Compound & Symmetry & Case & Theory & Remark & Result & expt. \\
\hline
EuSi & Cmcm & - & DFT (r2SCAN) & - & shear modulus μ 38 GPa; E-modulus 92 GPa & - \\
Mn4VS8 & F-43m & - & DFT (r2SCAN) & - & ρ_calc 3.55 g cm⁻³; formation energy ΔEcp relative to the most competing phases 75 meV per atom; cohesion energy 4.04 eV/atom; Fermi-level density of states 0.45 per eV per atom & - \\
Ta4Os7Si6 & Im-3m & - & DFT-PBE & - & ΔEf -0.4 eV/atom & - \\
Ni6Si2As & P-62m & - & DFT-PBE & - & ΔEf -0.4 eV/atom & - \\
Ti2Mn4Pd3 & P4/nmm & - & DFT (r2SCAN) & - & V/N 15 Å^3/atom & - \\
TiVC2 & I41/amd & compare: mixture & RPBE & - & RPBE band gap 0.00 eV & - \\
K4Ag3O4 & C2/m & - & DFT (r2SCAN) & - & ΔEf -0.8 eV/atom & - \\
Tl2Cu2SiSe4 & C2 & - & r2SCAN+rVV10 & - & net magnetic moment μ 0.0 Bohr magnetons per atom & - \\
PmHBr2 & P63/mmc & - & rev-vdW-DF2 & 4f moments left out & net magnetic moment μ 0.0 Bohr magnetons per atom & - \\
NbTe3Br6 & P-1 & - & r2SCAN+rVV10 & - & V/N 32 Å^3/atom & - \\
V3N2 & R-3c & - & DFT (r2SCAN) & - & calculated band-gap energy 0.0 eV & - \\
Na2Ni3O6 & C2/m & - & r2SCAN+U & - & net magnetic moment μ 0.0 Bohr magnetons per atom & - \\
ordered Cs0.5Rb0.5S & Imm2 & - & DFT (r2SCAN) & - & net magnetic moment μ 0.0 Bohr magnetons per atom & - \\
LaMg4Si3 & P4/mmm & - & DFT (r2SCAN) & - & incompressibility 65 GPa & - \\
CrV4O5 & C2/m & - & r2SCAN+U & - & ρ_calc 5.23 g cm⁻³; formation energy ΔEcp relative to the most competing phases 144 meV per atom; Fermi-level density of states 0.27 per eV per atom & - \\
ordered SmMg5.5Zn1.5 & P4/mmm & - & DFT (r2SCAN) & - & ΔEf -0.1 eV/atom & - \\
BiBO3 & P2/c & - & HSE06+D3 & - & calculated band-gap energy 3.8 eV & - \\
(C6O2Cl4)(Cl2) & C2/c & - & r2SCAN+D4 & - & ρ_calc 1.99 g cm⁻³ & - \\
GdZnBr5 & P4/n & - & DFT (r2SCAN) & - & calculated smallest direct band-gap energy Eg,dir 3.02 eV & - \\
Ag2CuS3 & R3m & - & a learned potential, on a structure that the potential relaxed and DFT didn't & - & mean atomic volume of the structure optimised with a machine-learned potential and not with DFT 20.16 Å^3/atom; E_f (MLIP energy and geometry, not DFT-relaxed) -0.044 eV/atom; ML-potential decomposition energy (negative if stable, structure relaxed by the potential and not by DFT) 78 meV per atom & - \\
Ba2HfSnO6 & P-3m1 & - & hybrid DFT (HSE06) & - & calculated smallest direct band-gap energy Eg,dir 5.62 eV; calculated SOC-corrected band gap 5.63 eV; ρ_calc 7.47 g cm⁻³; formation energy ΔEcp relative to the most competing phases 53 meV per atom & - \\
NaGdHg2O4 & C2/c & - & DFT (r2SCAN) & - & incompressibility 40 GPa & - \\
NaCu2InI6 & C2/m & - & r2SCAN+rVV10 & - & ρ_calc 5.23 g cm⁻³; formation energy ΔEcp relative to the most competing phases 28 meV per atom; cohesion energy 2.65 eV/atom & - \\
TlHg2AuO4 & I4/m & element: Au & PBEsol+U+V & - & average Hubbard interaction ⟨U⟩ by the linear-response (LR) method 6.00 eV; mean extended Hubbard parameter V for metal–ligand pairs (linear response) 0.79 eV; PBEsol+U+V d-orbital weight at the VBM 7 % & - \\
Cs2Ag2ZrTe4 & C222 & - & r2SCAN+rVV10 & - & ρ_calc 5.52 g cm⁻³; formation energy ΔEcp relative to the most competing phases -42 meV per atom; cohesion energy 3.59 eV/atom & - \\
RbFeF4 & Pbcn & - & r2SCAN+U & - & max. atomic moment 4.03 Bohr magnetons; μ_0M_s 0.00 T; min(E_non-FM) − EFM -84.3 meV per magnetic atom & - \\
KMn2P2 & I4/mmm & - & DFT (r2SCAN) & - & max. atomic moment 3.45 Bohr magnetons; μ_0M_s 0.00 T; Fermi-level spin polarization magnitude 0.0 % & - \\
MnCrSbO6 & P312 & - & DFT-PBE & - & ΔEf -1.5 eV/atom & - \\
sodium tetrafluoroaluminate & Cmcm & - & PBE0 & - & ΔEf -3.5 eV/atom & - \\
CsPbLuF6 & C2/m & - & DFT-PBE & - & calculated smallest direct band-gap energy Eg,dir 4.87 eV & - \\
Cr3NbO8 & P2_1/c & - & r2SCAN+U & - & ρ_calc 5.13 g cm⁻³; Fermi-level density of states 0.241 per eV per atom & - \\
MoCl3 & P-31c & - & r2SCAN+U+rVV10 & - & V/N 24 Å^3/atom & MoCl3 (C2/c): volume 22.32 Å³/atom (diffraction) \\